DFT results

| Crystal | Symmetry | System | lab value | Functional | Remark | top zone-centre optical mode [1/cm] |
|---|---|---|---|---|---|---|
| InGaPSb | P3m1 | +6.75% shear strain between [0001] and [1-100] | - | r2SCAN meta-GGA | without LO-TO splitting | 329 |
| orthorhombic GaAl2As2Sb | Imm2 | (010) biaxial strain, ε = +3.6% | - | r2SCAN meta-GGA | without LO-TO splitting | 334 |
| monoclinic Mo3S3Se2Te | Cm | - | - | rVV10 | without LO-TO splitting | 399 |
| ZnTe | F-43m | -0.8% uniaxial strain along [111] | unstrained ZnTe (zinc blende, F-43m): highest zone-centre phonon = 177 cm⁻¹ (single crystal, 300 K, off-resonance Raman) | r2SCAN meta-GGA | without LO-TO splitting | 179 |
| Ba2CrTaSO5 | I4mm | - | - | SevenNet-0 (machine-learned potential) | not the ground state; without LO-TO splitting | 640 |
| rhombohedral ScAlN2 | R-3m | - | - | PET-OMAD-S (machine-learned potential) | without LO-TO splitting | 738 |
| orthorhombic Cu5Ga | Cmmm | under biaxial strain of +2% in the (001) plane, other dimensions fixed | - | DFT (PBEsol) | without LO-TO splitting | 221 |
| L12 Fe3Pt | Pm-3m | - | - | DFT (PBEsol) | without LO-TO splitting | 291 |
| rhombohedral Sr2PdCu | R3m | (11-20) biaxial strain, ε = -3% | - | HSE06 hybrid DFT | without LO-TO splitting | 194 |
| CsRbK2Br4 | P2/m | - | - | HSE06 hybrid DFT | without LO-TO splitting | 117 |
| Hf2Ti2CN2 | Imm2 | - | - | MACE-MPA-0 (machine-learned potential) | without LO-TO splitting | 549 |
| HfVSe3Te | P3m1 | - | - | r2SCAN+D3(BJ) | without LO-TO splitting | 251 |